First-principles data

HSE run on VSi5C6 in P3m1 finished: volume = 10 Å³ per atom
EAM (force field) run on CoPt2Ni in P4/mmm finished: volume = 13 Å³ per atom
SevenNet-l3i5 (machine-learned potential) run on V2NiPd5 in I4/mmm finished: volume = 14 Å³ per atom
SCAN run on TaRe2MoP4 in P3m1 finished: volume = 14 Å³ per atom
PET-OMat-S (machine-learned potential) run on NaLiTe in F-43m finished: volume = 28 Å³ per atom; vs experiment: NaLiTe (Pnma): volume 25.07 Å³/atom (diffraction)
PBEsol0 run on SnPbGe3Si3 in Pm, -0.8% biaxial strain in the (001) plane finished: volume = 24 Å³ per atom
HSE run on HgInF5 in Cmcm finished: volume = 15 Å³ per atom
GGA-PBEsol run on B20 ruthenium monosilicide, under uniaxial strain of +3% in the [001] direction finished: volume = 13 Å³ per atom
vdW-DF-C09 run on MgZnO2 in P-4m2, under biaxial strain of +2% in the (001) plane finished: volume = 12 Å³ per atom
GGA-PBEsol run on zircon-type lutetium orthophosphate in I41/amd finished: volume = 11 Å³ per atom; vs experiment: volume 11.44 Å³/atom (298 K, diffraction)
HSE run on Mg2CoZn2Cd in C2/m finished: volume = 18 Å³ per atom
r²SCAN run on Y3RuAu2 in P4/mmm finished: volume = 22 Å³ per atom
rigid-ion Morse (force field) run on magnesium orthosilicate (Mg2SiO4) in Cmc21, under 5 GPa finished: volume = 9 Å³ per atom; vs experiment: Mg2SiO4 (Pnma) at ambient pressure: volume 10.37 Å³/atom (298 K, diffraction)
WC run on CMo2 in P-3m1, -1.5% biaxial strain in the (10-10) plane finished: volume = 12 Å³ per atom
r²SCAN+D3(BJ) run on Cu2HgZrSe2Te2 in Fmm2, under biaxial strain of -1% in the (100) plane finished: volume = 27 Å³ per atom
r²SCAN run on TaVIr6Al4 in I4/mmm finished: volume = 14 Å³ per atom
PET-OMAD-S (machine-learned potential) run on Ga5Al3Sb4As4 in Amm2 finished: volume = 26 Å³ per atom
r²SCAN run on chalcopyrite magnesium silicon arsenide in I-42d finished: volume = 23 Å³ per atom
HSE run on MgZn7Ge4 in P-43m finished: volume = 19 Å³ per atom
GGA-PBEsol run on La4Ni3Ir in Pm finished: volume = 26 Å³ per atom
EAM (force field) run on Ag8Al in I4/mmm finished: volume = 17 Å³ per atom
r²SCAN run on KRhO2 in R3m finished: volume = 13 Å³ per atom
optB88-vdW run on 3R-TaSe2 in R3m finished: volume = 23 Å³ per atom; vs experiment: TaSe2 (P63/mmc): volume 21.58 Å³/atom (diffraction)
MACE-MPA-0 (machine-learned potential) run on Mg2Pb3S5 in R-3m, under uniaxial strain of -2% in the [1-100] direction finished: volume = 23 Å³ per atom